Computed values

Crystal; Space group; Method; Remark; Result; measured
Na3Sb2Br9; C2, No. 5; r2SCAN meta-GGA; -; net moment 0.00 μB per atom; -
Na2S2O7; P-1, No. 2; HSE06 hybrid DFT; -; calculated least direct gap 7.50 eV; -
Ta3SeS5; P31m, No. 157; r²SCAN+rVV10, from the optical spectrum; -; plasma energy of the free electrons 4.49 eV; -
SrCaAu2; Fm-3m, No. 225; r²SCAN, from the optical spectrum; -; plasma energy of the free electrons 6.12 eV; -
Li2SrSiS4; I-42m, No. 121; HSE06 hybrid DFT; -; calculated least direct gap 3.78 eV; band gap 3.94 eV (powder, 295 K, diffuse reflectance)
NaSbSe2; R-3m, No. 166; evGW0 from r²SCAN; -; least direct gap by evGW0 1.58 eV; NaSbSe2 (Fm-3m): band gap 1.3 eV (298 K, approximate)
SrAg2As2; I4/mmm, No. 139; DFT (PBEsol); -; resistivity at 300 K 76.8 μΩ cm; -
monoclinic GaAlO3; C2/m, No. 12; r2SCAN meta-GGA; without LO-TO splitting; top optical phonon 801 cm⁻¹; -
LaCuOSe; P4/nmm; HSE06 hybrid DFT; -; calculated band gap 2.72 eV; band gap 2.8 eV (direct)
PtSnS; Pca2_1, No. 29; r²SCAN+rVV10; -; volume 19.3 Å³ per atom; -
HC(NH2)2SnBr3; Amm2, No. 38; HSE06 with spin-orbit coupling; -; "Rashba coefficient of the conduction edge in HSE06 1.18 eV Å; Rashba coefficient of the valence edge in HSE06 0.76 eV Å; overall share of the conduction edge's spins on one axis in HSE06 99 %; excess of the least direct gap over the band gap with spin-orbit coupling in HSE06 0.01 eV; overall share of the valence edge's spins on one axis in HSE06 64 %; valley splitting of the valence edge in HSE06 0.000 meV"; -
AuAsTe4; P2/m, No. 10; DFT (PBEsol); -; net moment 0.00 μB per atom; -